1. Ta5WN6 (Pmm2): PET-OMAD-S (machine-learned potential) bulk modulus 326 GPa
2. VH2 (#225), on the lattice of TiH2: PET-OMat-S (machine-learned potential) bulk modulus 78 GPa
3. Sc2GaAlO6 (#8): SevenNet-l3i5 (machine-learned potential) bulk modulus 121 GPa
4. Ag2ClI (R-3m): PET-OMat-S (machine-learned potential) bulk modulus 38 GPa
5. Fe2Co3Ni3 (Pmmm): PET-OMat-S (machine-learned potential) bulk modulus 181 GPa
6. rock salt InN: DFT-PBEsol bulk modulus 179 GPa [observed: bulk modulus = 170 GPa]
7. ZrTiTaN3 (P3m1): PET-OMat-S (machine-learned potential) bulk modulus 276 GPa
8. AlAs (Pa-3): DFT-PBEsol bulk modulus 72 GPa [observed: AlAs (zincblende, F-43m): bulk modulus = 77.9 GPa]
9. NbMoN2 (#25): MACE-MPA-0 (machine-learned potential) bulk modulus 393 GPa
10. CoCu (#25): MEAM (force field) bulk modulus 168 GPa
11. Ga4TeSeS2 (#156): PBE+D3(BJ) bulk modulus 31 GPa
12. LiFe2ZnAs2 (#99): DFT-PBE bulk modulus 96 GPa
13. AuAg9In2 (#65): PET-OMAD-S (machine-learned potential) bulk modulus 107 GPa
14. ordered In0.5Al1.5O3 (#8): MACE-MPA-0 (machine-learned potential) bulk modulus 158 GPa
15. NbSi3C4 (#156): GFN1-xTB (tight binding) bulk modulus 172 GPa
16. LaScFe4 (#216): SevenNet-0 (machine-learned potential) bulk modulus 84 GPa
17. Pb4S2SeTe (#6): optB88-vdW bulk modulus 32 GPa
18. NbSi4C5 (#156): PET-MAD-S 1.6 (machine-learned potential) bulk modulus 204 GPa
19. MnIr2NiAl4 (Cmmm): SevenNet-l3i5 (machine-learned potential) bulk modulus 167 GPa
20. Si: DFT-PBEsol bulk modulus 94 GPa [observed: bulk modulus = 98 GPa (diamond)]
21. MoRu2Co (P4/mmm): DFT-PBE bulk modulus 284 GPa
22. α-Sn (Fd-3m): DFT-r2SCAN bulk modulus 44 GPa [observed: bulk modulus = 42.5 GPa (semiconducting form)]
23. CdSnO3 (#155): MACE-MPA-0 (machine-learned potential) bulk modulus 138 GPa [observed: CdSnO3 (phase not stated): bulk modulus = 185 GPa]
24. TiSiC2 (#160): PET-MAD-S 1.6+D3(BJ) (machine-learned potential) bulk modulus 188 GPa
25. TiNiZn2 (#225): MACE-MPA-0 (machine-learned potential) bulk modulus 123 GPa
26. LiGe3P3 (#26): SevenNet-l3i5 (machine-learned potential) bulk modulus 31 GPa
27. PbSi (#216): MS2 bulk modulus 48 GPa
28. KI (#221): DFT-r2SCAN bulk modulus 15 GPa [observed: bulk modulus = 24.2 GPa (8-coordinate, high-pressure phase)]
29. LuNbO4 (#4): DFT-PBEsol bulk modulus 168 GPa
30. beta-SiC: PBEsol+D3 bulk modulus 225 GPa [observed: bulk modulus = 225 GPa (cubic)]
31. SnCdSSe (Pm): DFT (LDA) bulk modulus 55 GPa
32. Sr2LaTaAs4 (#12): MACE-MPA-0 (machine-learned potential) bulk modulus 59 GPa